DFT results

beta-lithium metatitanate (space group C2/c); r²SCAN; lattice thermal conductivity along a at 300 K by the Boltzmann equation in r2SCAN 3.10 W/(m K); lattice thermal conductivity along b at 300 K by the Boltzmann equation in r2SCAN 3.53 W/(m K); lattice thermal conductivity along c at 300 K by the Boltzmann equation in r2SCAN 2.36 W/(m K); free path beyond which half of the heat is carried at 300 K by the Boltzmann equation in r2SCAN 7.7 nm; mean lattice thermal conductivity with one isotope of each element at 300 K by the Boltzmann equation in r2SCAN 3.02 W/(m K); share of the heat-carrying phonons' scattering that is by four-phonon collisions at 300 K by the Boltzmann equation in r2SCAN 22.8 % [expt.: thermal conductivity = 3 W/(m K) (polycrystal, 300 K, laser flash diffusivity and heat capacity)]
Sr6CdSn(BO3)6 (space group R-3), (11-20) surface; r²SCAN; ionization potential 4.06 eV
KNdGeS4 (space group P21); r2SCAN+rVV10; density 3.54 g/cm³; energy above competing phases -31 meV/atom
ScNiH4 (space group Cmc21); r²SCAN; formation energy -0.45 eV/atom
Y4Mg3Ir2 (space group P2/m); r²SCAN; resistivity at 300 K 48.7 μΩ cm
BaAuSi (space group P-6m2), (11-21) surface; r²SCAN; surface energy 0.80 J/m2
ScHfRh2 (space group Fm-3m); r2SCAN, from the Fermi surface; mean plasma frequency 5.86 eV
AgSb3Zr5 (space group P63/mcm); r²SCAN; formation energy -0.71 eV/atom
KAsO3 (space group P-1), (001) surface; r²SCAN; ionization potential 6.99 eV
Fe8Ir (space group I4/mmm); r2SCAN, from the optical spectrum; plasma energy of the free electrons 5.29 eV
MnTa (space group Pm-3m); r2SCAN+DMFT at 600 K with a fixed double counting (remark: with mostly assumed scattering); paramagnet's power factor at 600 K by DMFT 0.0 μW/(cm K²); paramagnet's electronic thermal conductivity at 600 K by DMFT 43.7 W/(m K)
Cu4Te4Ti (space group I-42m); r²SCAN; magnetic moment 0.00 μB/atom
SiTe4Zn2 (space group I-42m); r²SCAN; computed least direct gap 1.93 eV
Ti2InN (space group P63/mmc); anisotropic Eliashberg theory in r2SCAN; superconducting temperature by anisotropic Eliashberg theory in r2SCAN, with any correction for spin-orbit coupling 1.8 K
Sb3SiSe6 (space group R3); r2SCAN, for the best-conducting or the mean polarisation (remark: above a zero of ε1 at 0.44 eV that is too damped to count); energy of the lowest plasmon for the best-conducting or the mean polarisation 17.61 eV
BCY (space group C2/m); r²SCAN; volume 14.2 Å³/atom
skutterudite Ir2S3Sn3, (10-11) surface plane; r²SCAN; surface energy 1.09 J/m2
MgZn2S3 (space group Cmc21), bands: hse06, direction: fastest, kelvin: 300, field: 100, length: 50, mass: 0.23, screening: 0.089; ensemble Monte Carlo (on r2SCAN's valleys corrected by HSE06, with an input set by hand) (remark: with an input chosen by hand); mean velocity of electrons over their first 50 nm at 100 kV/cm 1.42 10⁷ cm/s; electron mobility along the field by Monte Carlo 280 cm²/(V s)
SiSe (space group Cmc21); r2SCAN+rVV10; magnetic moment 0.00 μB/atom
Ruddlesden-Popper FeO4Sr2; r²SCAN; least plasma energy over polarisations 0.65 eV; ratio of the second-greatest to the greatest of the three principal plasma energies 1; share of sunlight that a flat surface absorbs 67 %; transmittance of daylight through a film 10 nm thick 69 %; plasmonic quality −ε1/ε2 at 633 nm 0.00; reflectance at 633 nm 15 %
InAlSb2 (space group P-4m2), temperature: 600, carriers: electrons, doping: 19; r2SCAN's bands with HSE06's correction to the gap (with spin-orbit coupling); computed band gap with spin-orbit coupling 1.05 eV
Ca5GeSi2 (space group I4/mcm), (001) surface plane; r²SCAN; work function 3.93 eV
BaHgS2 (space group Pmc21); r²SCAN; density 5.87 g/cm³; energy above competing phases -31 meV/atom; cohesive energy 3.49 eV/atom [expt.: density = 5.92 g/cm³ (measured density)]
N5Zr4 (space group I4/m), (001) surface plane; r²SCAN; surface energy 1.26 J/m2
IrOY3 (space group Cmcm); r²SCAN; bulk modulus 103 GPa
O3Rb2V (space group Cmcm); r2SCAN+U, with HSE06's ε∞; static dielectric constant 8.6
AuAlSe2 (space group I-42d); HSE; complexity factor of the electrons in HSE06 0.9; electron mass in HSE06, in the lightest direction 0.12 mₑ; electron mass in HSE06, in the heaviest direction 0.13 mₑ; least vertical distance from the electrons' band to the next, near its edge, in HSE06 1.66 eV; assured complexity factor of the electrons in HSE06 0.9; assured density-of-states mass of the electrons in HSE06 0.12 mₑ
LaSnBi (space group Cmcm), compare: elements; GGA-PBEsol; volume in PBEsol 30.05 Å³ per atom; formation energy in PBEsol -0.776 eV per atom
Ga3O2Sc9 (space group P-3m1); r²SCAN; largest atomic moment 0.26 μB; magnetisation 0.17 T; size of the spin polarisation at Fermi level 14 %; lead of parallel spins over the best other order 4 meV per magnetic atom
O8Ti3Zn2 (space group P63mc); r2SCAN+U; lattice thermal conductivity along a at 300 K by the Boltzmann equation in r2SCAN+U 4.40 W/(m K); lattice thermal conductivity along b at 300 K by the Boltzmann equation in r2SCAN+U 4.40 W/(m K); lattice thermal conductivity along c at 300 K by the Boltzmann equation in r2SCAN+U 3.08 W/(m K); lattice thermal conductivity in its best direction at 300 K by the Boltzmann equation in r2SCAN+U 4.40 W/(m K); free path beyond which half of the heat is carried at 300 K by the Boltzmann equation in r2SCAN+U 22.5 nm; mean lattice thermal conductivity with one isotope of each element at 300 K by the Boltzmann equation in r2SCAN+U 4.00 W/(m K)
InSb2Te4 (space group R-3m), wavelength: 350, thickness: 10; r2SCAN+rVV10; least plasma energy over polarisations 2.83 eV; ratio of the second-greatest to the greatest of the three principal plasma energies 1; reflectance at 350 nm 74 %; plasmonic quality −ε1/ε2 at 350 nm 1.44; lightness L* 83; redness a* 0.00
La2Ni2Cd3 (space group Cmmm); r2SCAN with spin-orbit coupling; band gap by r2SCAN with spin-orbit coupling 0.00 eV